## GaAlNP (No. 25)
DFT (PBEsol) results
Debye temperature (elastic): 544.9 K

## InGaSb2 (No. 166)
DFT (PBEsol) results
Debye temperature (elastic): 172.1 K

## Be2Cd2SeTe3 (No. 160)
DFT (PBE) results
Debye temperature (elastic): 223.3 K

## GeSi8C (No. 44)
PET-OMAD-S (machine-learned potential) results
Debye temperature (elastic): 564.0 K

## Li2Co3TaO8 (No. 166)
DFT (PBE) results
Debye temperature (elastic): 505.3 K

## Ga6As5Sb (No. 8)
GFN1-xTB (tight binding) results
Debye temperature (elastic): 267.4 K

## In2PAs (Pmn21)
GFN1-xTB (tight binding) results
Debye temperature (elastic): 213.4 K

## wurtzite GaN
RPBE results
Debye temperature (elastic): 583.4 K
experiment: Debye temperature = 600 K (wurtzite)

## LuTaO4 (No. 65)
DFT (PBEsol) results
Debye temperature (elastic): 441.9 K

## Sn2Ge3 (No. 8)
PET-MAD-S 1.6 (machine-learned potential) results
Debye temperature (elastic): 248.5 K

## Mg3P2 (P-3m1)
DFT (PBEsol) results
Debye temperature (elastic): 447.0 K

## FeS2 (Pnnm), on the lattice of FeSe2
r2SCAN meta-GGA results
Debye temperature (elastic): 539.1 K
experiment: unstrained FeS2 (Pa-3): Debye temperature = 645 K (from Debye-type fit to thermal expansion)

## Ni (Fm-3m)
DFT-LDA results
Debye temperature (elastic): 515.0 K
experiment: Debye temperature = 456 K (calorimetric, specific-heat curve fitting)

## Al3P2N (No. 36)
PET-OMAD-S (machine-learned potential) results
Debye temperature (elastic): 585.2 K

## HfMoN2 (No. 187)
DFT (PBE) results
Debye temperature (elastic): 487.4 K

## YSiGeNbO8 (No. 119)
DFT-LDA results
Debye temperature (elastic): 635.4 K

## Ge9Si (No. 160)
DFT-LDA results
Debye temperature (elastic): 389.7 K

## Ga8P7Sb (No. 8)
PET-OMat-S (machine-learned potential) results
Debye temperature (elastic): 375.9 K

## In3PAs2 (No. 44)
DFT (PBEsol) results
remark: doubtful
Debye temperature (elastic): 244.6 K

## AlBN2 (No. 160)
DFT-LDA results
Debye temperature (elastic): 1092 K

## layered hexagonal AlN (No. 194), initial symmetry P63/mmc
PET-OMAD-S+D3(BJ) (machine-learned potential) results
Debye temperature (elastic): 914.2 K
experiment: AlN (wurtzite, P63mc): Debye temperature = 1150 K

## hexagonal close-packed Ru
DFT (PBEsol) results
Debye temperature (elastic): 582.8 K
experiment: Debye temperature = 600 K (hexagonal)

## PbCuPF (P4/mmm)
WC results
Debye temperature (elastic): 262.8 K

## cubic GeS (No. 225)
optB88-vdW results
Debye temperature (elastic): 401.0 K

## CoNiAl2 (No. 225)
DFT (PBE) results
Debye temperature (elastic): 523.4 K

## Al2PAs (No. 8)
PET-OMat-S (machine-learned potential) results
Debye temperature (elastic): 445.1 K

## Heusler Co2MnGa (Fm-3m)
r2SCAN meta-GGA results
Debye temperature (elastic): 499.8 K
experiment: Debye temperature = 360 K (L21 full Heusler, single crystal, calorimetric, specific heat)

## InGa3Al2P6 (No. 8)
PET-MAD-S 1.6 (machine-learned potential) results
Debye temperature (elastic): 417.9 K

## SiSn (No. 44)
SevenNet-0 (machine-learned potential) results
Debye temperature (elastic): 216.0 K

## MgScS2I (I-4m2)
DFT (PBEsol) results
Debye temperature (elastic): 233.5 K

## cinnabar-type HgSe (P3221)
DFT (PBEsol) results
Debye temperature (elastic): 145.1 K
experiment: HgSe (sphalerite, F-43m): Debye temperature = 153 K (0 K)

## SrAlSnH (P3m1)
r2SCAN meta-GGA results
Debye temperature (elastic): 328.0 K